DFT results

r2SCAN run on orthorhombic Ba1 Mn3 Se4 [#36] finished: calculated band gap = 1.35 eV
r²SCAN+rVV10 run on La3MoS6 [Pnnm] finished: calculated band gap = 0.56 eV
HSE06 run on monoclinic Ge1 H4 K4 N2 O3 [#14] finished: calculated band gap = 4.03 eV
r2SCAN run on orthorhombic Cu1 F2 Mg1 O1 [#58] finished: calculated band gap = 0.00 eV
r²SCAN+rVV10 run on monoclinic Ag1 Ta2 Te6 Y1 [#11] finished: calculated band gap = 0.00 eV
r2SCAN run on cubic Co1 Ga8 Mn1 [#221] finished: calculated band gap = 0.00 eV
HSE06 run on Mg2CoO4 [P4122] finished: calculated band gap = 3.19 eV
r2SCAN run on LaThCo4B4 [F222] finished: calculated band gap = 0.00 eV
r2SCAN run on monoclinic Ac1 Fe2 Ge2 [#12] finished: calculated band gap = 0.00 eV
HSE06 run on cubic Cs1 Fe1 O4 Si1 [#216] finished: calculated band gap = 4.55 eV
HSE06 run on EuCuO2 [R-3m] finished: calculated band gap = 2.02 eV
r2SCAN run on LaMnCoSn2 [P4/nmm] finished: calculated band gap = 0.00 eV
r²SCAN+rVV10 run on Cu2HgRuSe4 [P21/m] finished: calculated band gap = 0.00 eV
GW (G₀W₀@r²SCAN) run on monoclinic Br1 F2 Hg1 [#14], start: r²SCAN finished: calculated band gap = 2.69 eV
DD-r²SCANH with spin-orbit coupling run on monoclinic I1 La4 O4 Sb1 [#12] finished: calculated band gap = 1.18 eV
HSE06 run on MgVSiO4 [Pnma] finished: calculated band gap = 3.56 eV
HSE06 run on cubic N3 Th1 V1 [#221] finished: calculated band gap = 0.00 eV
r2SCAN run on tetragonal Ag2 Cr1 Si1 [#99], no spin finished: calculated band gap = 0.00 eV
r²SCAN+rVV10 run on monoclinic Al2 Hf1 Se5 [#12] finished: calculated band gap = 0.16 eV
r2SCAN run on tetragonal Ga8 Si1 [#139] finished: calculated band gap = 0.00 eV
HSE06 run on orthorhombic Br2 Co1 [#62] finished: calculated band gap = 3.44 eV; vs experiment: Br2 Co1 (P-3m1): band gap 3.0 eV (film, 1 layer, scanning tunnelling spectroscopy)
GW (G₀W₀@r²SCAN) run on rhombohedral C2 F14 Li1 P1 [#146] finished: calculated band gap = 13.87 eV
r2SCAN run on tetragonal Al2 Se1 Si1 [#122] finished: calculated band gap = 1.46 eV
HSE06 run on trigonal Cl6 Re1 Sn1 [#147] finished: calculated band gap = 2.43 eV